{"formula": "Ba4GeS5", "sg": "I4, No. 79", "xc": "DFT (PBEsol)", "conduction-band effective mass [mₑ]": 0.48}
{"formula": "HfPt4Se9Te", "sg": "P3m1, No. 156", "xc": "DFT-LDA", "remark": "doubtful: it relaxed to a cell whose proportions differ from the given one's by over 8%", "volume [A^3/atom]": 21}
{"formula": "CuZr2N", "sg": "R-3m, No. 166", "xc": "DFT (r2SCAN)", "theoretical bandgap energy [eV]": 0.0}
{"formula": "CaAuInGa", "sg": "C2/m, No. 12", "case": "at 1.5 GPa", "xc": "DFT (PBEsol)", "electronic density of states near the Fermi level (within about 0.2 eV) [states/eV per atom]": 0.311}
{"formula": "Al2Pt", "sg": "I4/mcm", "xc": "HISS", "electronic density of states near the Fermi level (within about 0.4 eV) [states/eV per atom]": 0.321}
{"formula": "V4Mo", "sg": "R-3m, No. 166", "case": "at 12 GPa", "xc": "DFT (r2SCAN)", "volume [A^3/atom]": 13}
{"formula": "Cs2Sr2PBi", "sg": "P4mm, No. 99", "xc": "DFT (r2SCAN)", "a-axis lattice constant [Å]": 5.562, "unit-cell parameter c [Å]": 8.655, "D_calc [g cm⁻³]": 4.224, "average nearest-neighbor distance [Å]": 3.368, "mean nearest-neighbour (NN) distance of phosphorus for a coordination number of 4 [Å]": 3.096}
{"formula": "Ge", "sg": "P4_32_12, No. 96", "case": "-1.5% biaxial strain in the (001) plane", "xc": "N12-SX", "theoretical bandgap energy [eV]": 1.1}
{"formula": "MgZnTe2", "sg": "P-4m2, No. 115", "case": "-0.75% biaxial strain in the (001) plane", "xc": "DFT (r2SCAN)", "static k value": 9}
{"formula": "alpha-SnSe", "sg": "Pnma, No. 62", "xc": "DD-r2SCANH", "theoretical bandgap energy [eV]": 1.2, "lab value": "band gap 0.99 eV (orthorhombic (GeS-type, Pnma), single crystal, 20 K, x-polarised optical absorption)"}
{"formula": "V2SiO5", "sg": "I4_1/amd, No. 141", "case": "-3% uniaxial strain along [001]", "xc": "DFT (PBEsol)", "wavenumber of the lowest-lying optical phonon at the Brillouin zone centre (negative if imaginary) [cm-1]": 108.1}
{"formula": "AuMgCu2", "sg": "P4/mmm, No. 123", "xc": "DFT (PBEsol)", "theoretical bandgap energy [eV]": 0.0}